Calculated properties

When Bi4Sr3BaCs4 (I-42m, no. 121) is calculated with DFT-PBEsol, the G_VRH is 6.32 GPa, the Young's modulus (Voigt–Reuss–Hill average) is 16.44 GPa, the maximum phonon frequency at Γ (simulation cell) is 131.9 cm^-1, the formation energy referenced to the P4/nmm phases of CsSrBi and CsBaBi is 2.826 meV per atom, the polycrystalline Poisson's ratio ν (Hill average) is 0.301 and the aggregate compressional wave velocity V_P is 2.119 km s⁻¹.
When BiPdCe (P6_3/mmc, no. 194) is calculated with DFT-HSE06, the V/N is 25.9 Å3/atom.
When IrLi3O4 (Cmmm, no. 65) is calculated with HISS (remark: not the ground state), the magnetic moment per atom is 0.25 μB/atom.
We ran DFT-HSE06 on RuSrBa2O6 (I4/m, no. 87) ((001) biaxial strain, ε_∥ = -1.5%, ε_⊥ = 0) (remark: not the ground state) and found that its largest on-site spin moment is 1.163 μ_B, its E_strained − E_unstrained is 5.667 meV per atom and its average of the two in-plane principal stresses (tension taken as positive) is -4.070 GPa.
We ran DFT-r2SCAN on AlIn5P4Sb2 (P3m1, no. 156) (+0.75% uniaxial deformation along [1-100]) and found that its V/N is 27.8 Å3/atom.
We ran DFT-PBEsol on Ti3ZnGa3Ge2 (P-62m) (remark: without LO-TO splitting) and found that its highest Γ-point phonon frequency is 259 cm^-1.
Experimentally, Ga2O3 (C2/m) at ambient pressure has a volume of 10.44 Å³/atom (273 K, diffraction). We ran DFT (LDA) on Ga2O3 (R-3, no. 148) (pressure: 3 GPa) and found that its V/N is 9.9 Å3/atom.
When Mg2Cd2STe3 (Amm2, no. 38) is calculated with M06-SX, the calculated band gap is 1.96 eV.
We ran DFT-HSE06 on MgZrNi2 (P4/mmm) and found that its C13 is 53.37 GPa, its C33 is 136.3 GPa, its C44 is 39.48 GPa, its polycrystalline Poisson's ratio ν (Hill average) is 0.291, its aggregate compressional wave velocity V_P is 4.935 km s⁻¹ and its polycrystalline shear wave velocity is 2.680 km s⁻¹.
When NiPtHf2 (Amm2, no. 38) is calculated with DFT-PBEsol, the heat of formation is -0.80 eV/atom.
We ran DFT-r2SCAN on CrGeS2 (R-3m, no. 166) (remark: not the ground state) and found that its lowest optical phonon frequency at Γ (imaginary shown as negative) is 24.80 cm^-1.
We ran MACE-MPA-0 (machine-learned potential) on ordered TaGe0.5Si1.5 (C2, no. 5) and found that its V/N is 14.9 Å3/atom.
We ran DFT-r2SCAN on TiNi2Al3 (P4/mmm) and found that its volumetric mass density is 5.185 g cm⁻³, its nearest-neighbor distance averaged over all atoms is 2.532 Å, its unit cell dimension a is 2.860 Å, its c lattice constant is 9.642 Å and its average distance from the Ti site to its 8 nearest neighbors is 2.820 Å.
We ran GW (G0W0 from r²SCAN) on FeNaO6Br (P312, no. 149) and found that its calculated band gap is 1.45 eV.
When In2CuAgSe4 (alloy, I-42d) is measured, the band gap is 1.14 eV (film, optical absorption). When In2CuAgSe4 (I-42m, no. 121) is calculated with B1WC, the calculated band gap is 0.59 eV.
When HgGeSb2 (R-3m, no. 166) (at the lattice parameters of InGeSb2) is calculated with DFT-HSE06, the calculated band gap is 0.00 eV.
We ran PET-OMat-S (machine-learned potential) on AlInAsSb (P3m1, no. 156) and found that its lattice thermal conductivity at room temperature, averaged over x, y and z is 14.59 W/(m·K), its phonon thermal conductivity perpendicular to the c-axis at room temperature is 15.61 W/(m·K), its lattice thermal conductivity κ_L along c at room temperature is 12.55 W/(m·K) and its mean κ_lat of the monoisotopic crystal at room temperature is 14.68 W/(m·K).
When YSeI (Pmmn, no. 59) is calculated with HSE06+D3, the distance from I to its farthest first-shell neighbor is 3.027 Å.
When Cu2BeBr3Cl (Cm, no. 8) is calculated with DFT-r2SCAN, the effective mass of electrons is 0.30 m0.
When HfZrCN (I-4m2, no. 119) is calculated with WC, the density of states within about 0.2 eV of the Fermi energy is 0.230 states/eV per atom.
When Nb3Zr3C4 (C2, no. 5) is calculated with AM05, the density of states within about 0.2 eV of the Fermi energy is 0.609 states/eV per atom.
When K4H2ClBr (P2/m, no. 10) (pressure: 4 GPa) is calculated with SevenNet-0 (machine-learned potential), the V/N is 24.1 Å3/atom.
When B3N2P (I-4m2, no. 119) is calculated with PET-MAD-S 1.6 (machine-learned potential), the compression modulus is 251 GPa.
We ran DFT-HSE06 on Al2Ta (Pmmn, no. 59) and found that its V/N is 16.9 Å3/atom.
When ordered Sn0.5Ge0.5Pb2 (P3m1, no. 156) is calculated with DFT-PBEsol, the calculated band gap is 0.00 eV.
When ZnCsSb (P-6m2, no. 187) is calculated with DFT-PBEsol, the V/N is 35.2 Å3/atom.
We ran DD-RSH-CAM on IrBaAgH6 (F-43m, no. 216) and found that its calculated band gap is 5.44 eV.
When ordered Ge0.5Si2.5N4 (F-43m, no. 216) is calculated with GAM, the V/N is 8.6 Å3/atom.
We ran DFT-r2SCAN on KIF6 (R-3, no. 148) and found that its calculated band gap is 4.22 eV.
When FrRuF6 (R-3) is calculated with HSE12, the V/N is 20.2 Å3/atom.
When ScZrSiGeAs2 (Pmm2) is calculated with PET-MAD-S 1.6 (machine-learned potential), the maximum phonon frequency at Γ (simulation cell) is 264.9 cm^-1 and the formation energy referenced to the P4mm phases of ScZrGe2As2 and ScZrSi2As2 is 3.689 meV per atom.
We ran DFT-PBEsol on VLi2CsO4 (I-42m, no. 121) and found that its V/N is 14.4 Å3/atom.